GGA-PBEsol predicts that a silicon dopant on an antimony site (SiSb) (site 6 of 7) in Al3 Ga3 In1 Sb7 (R3m, rhombohedral) (substituted fraction x = 1/28) has a calculated maximum bandgap in the neighbourhood of the Fermi energy of 0.219 eV and a calculated energy gap between occupied and unoccupied states of 0.000 eV. SCAN+rVV10 predicts that an iridium dopant on a vanadium site (Ir_V) in alpha-Zn₃V₂O₈ (substituted fraction x = 1/4) has a calculated maximum bandgap in the neighbourhood of the Fermi energy of 1.331 eV and a calculated energy gap between occupied and unoccupied states of 1.331 eV. Experiment gives undoped Zn3V2O8 (Cmce) a band gap of 2.96 eV (powder, UV-vis absorption edge with integrating sphere). HSE predicts that neutral antisite tellurium on the bismuth sublattice (TeBi) in Bi1 Ge1 Li1 Te3 (P3m1, trigonal) (24-atom supercell) has a calculated maximum bandgap in the neighbourhood of the Fermi energy of 0.510 eV and a calculated energy gap between occupied and unoccupied states of 0.000 eV. r²SCAN+D3(BJ)-ATM gives Rh substituting for Sr in tetragonal SrTiO3 (I4/mcm) (1 in 8) a calculated maximum bandgap in the neighbourhood of the Fermi energy of 1.181 eV and a calculated energy gap between occupied and unoccupied states of 1.181 eV. When SrTiO3 (perovskite, I4/mcm) is measured, the band gap is 3.25 eV (single crystal, 8 K, time-gated photoluminescence). HSE predicts that a neutral Xe interstitial in CaIn2PbCl6 (R3) (30-atom cell) has a calculated maximum bandgap in the neighbourhood of the Fermi energy of 2.914 eV and a calculated energy gap between occupied and unoccupied states of 2.914 eV. r²SCAN+rVV10 gives the neutral iodine vacancy (VI) in As1 I6 Mn1 Tl1 (P312, trigonal) (27-atom supercell) a calculated maximum bandgap in the neighbourhood of the Fermi energy of 0.982 eV and a calculated energy gap between occupied and unoccupied states of 0.982 eV. HSE gives a germanium dopant on an oxygen site (GeO) in Ca1 O1 (3.7% Ge doping) a calculated maximum bandgap in the neighbourhood of the Fermi energy of 1.688 eV, a calculated energy gap between occupied and unoccupied states of 0.714 eV, a total magnetization of the cell of 2 μ_B and a maximum local spin moment of 0.726 μ_B. As measured, undoped Ca1 O1 (Fm-3m) has a band gap of 7.03 eV. DD-RSH-CAM gives ordered CdS₀.₆Se₀.₄ (Cm, monoclinic) a calculated maximum bandgap in the neighbourhood of the Fermi energy of 2.030 eV and a calculated energy gap between occupied and unoccupied states of 2.030 eV. HSE predicts that S2 Sc2 Se1 (Immm, orthorhombic) has a calculated maximum bandgap in the neighbourhood of the Fermi energy of 2.116 eV and a calculated energy gap between occupied and unoccupied states of 2.116 eV. HSE predicts that a neutral Hg-on-S antisite (site 1 of 5) in CdHg3ZnS5 (Cm) (30-atom cell) has a calculated maximum bandgap in the neighbourhood of the Fermi energy of 0.807 eV, a calculated energy gap between occupied and unoccupied states of 0.000 eV and a maximum local spin moment of 0.000 μ_B. AK13 gives a phosphorus dopant on an oxygen site (PO) (next to 1 Cu and 2 W) in Cu1 Ga1 O8 W2 (C2/c, monoclinic) (substituted fraction x = 1/32) a calculated maximum bandgap in the neighbourhood of the Fermi energy of 0.433 eV and a calculated energy gap between occupied and unoccupied states of 0.433 eV. HISS gives a phosphorus dopant on a carbon site (PC) (next to 1 H) in ZnC₄H₂O₄ (C2/c, monoclinic) (12.5% P doping) (remark: doubtful) a calculated maximum bandgap in the neighbourhood of the Fermi energy of 2.596 eV. LDA gives rhombohedral BiAlO₃ (R3c, rhombohedral) a calculated maximum bandgap in the neighbourhood of the Fermi energy of 2.858 eV and a calculated energy gap between occupied and unoccupied states of 2.858 eV. GGA-PBEsol gives Au1 K1 Rb1 Sb1 (Ama2, orthorhombic) a calculated maximum bandgap in the neighbourhood of the Fermi energy of 0.996 eV and a calculated energy gap between occupied and unoccupied states of 0.996 eV. HSE predicts that Cr1 F6 Li1 Sr1 (P312, trigonal) has a calculated maximum bandgap in the neighbourhood of the Fermi energy of 5.940 eV, a calculated energy gap between occupied and unoccupied states of 5.940 eV and a maximum local spin moment of 2.863 μ_B. HSE gives Ga substituting for Te in Cs2TeO3 (P3) (1 in 6) a calculated maximum bandgap in the neighbourhood of the Fermi energy of 3.556 eV, a calculated energy gap between occupied and unoccupied states of 0.919 eV, a total magnetization of the cell of 1 μ_B and a maximum local spin moment of 0.304 μ_B. DD-RSH-CAM gives As4 Be2 Si1 Sn1 (I4̄, tetragonal) a calculated maximum bandgap in the neighbourhood of the Fermi energy of 1.296 eV and a calculated energy gap between occupied and unoccupied states of 1.296 eV. HISS predicts that Ti substituting for Ag in AgGaTe2 (I-42d) (1 in 8) (remark: doubtful: the moment doesn't fit the electron count, so bands are partly filled on this k-mesh) has a calculated maximum bandgap in the neighbourhood of the Fermi energy of 1.560 eV, a calculated energy gap between occupied and unoccupied states of 0.000 eV, a total magnetization of the cell of 2.25 μ_B and a maximum local spin moment of 1.713 μ_B. As measured, undoped AgGaTe2 (chalcopyrite, I-42d) has a band gap of 1.31 eV (300 K, direct). r²SCAN gives neutral antisite antimony on the indium sublattice (SbIn) (site 3 of 5) in Ga1 In5 P4 Sb2 (Cm, monoclinic) (36-atom supercell) a calculated maximum bandgap in the neighbourhood of the Fermi energy of 0.351 eV and a calculated energy gap between occupied and unoccupied states of 0.351 eV. r²SCAN+rVV10 predicts that As2 K2 Pt1 (C2/c, monoclinic) has a calculated maximum bandgap in the neighbourhood of the Fermi energy of 0.386 eV and a calculated energy gap between occupied and unoccupied states of 0.386 eV. optB88-vdW gives neutral antisite sulfur on the selenium sublattice (SSe) in Mg1 Pb1 S1 Se1 (P6̄m2, hexagonal) (32-atom supercell) a calculated maximum bandgap in the neighbourhood of the Fermi energy of 0.878 eV and a calculated energy gap between occupied and unoccupied states of 0.878 eV. HSE gives Cd1 Ga1 Sb1 Te1 (R3m, rhombohedral) a calculated maximum bandgap in the neighbourhood of the Fermi energy of 0.584 eV and a calculated energy gap between occupied and unoccupied states of 0.584 eV. r²SCAN predicts that an iodine dopant on a sulfur site (IS) in galena (PbS) (Fm3̄m, cubic) (substituted fraction x = 1/16) has a calculated maximum bandgap in the neighbourhood of the Fermi energy of 0.651 eV and a calculated energy gap between occupied and unoccupied states of 0.000 eV. When undoped PbS (Fm-3m) is measured, the band gap is 0.42 eV (300 K). B3PW91 gives an aluminum dopant on a gallium site (AlGa) (site 4 of 5) in As5 Ga5 In1 P1 (Pm, monoclinic) (substituted fraction x = 1/10) a calculated maximum bandgap in the neighbourhood of the Fermi energy of 1.665 eV and a calculated energy gap between occupied and unoccupied states of 1.665 eV.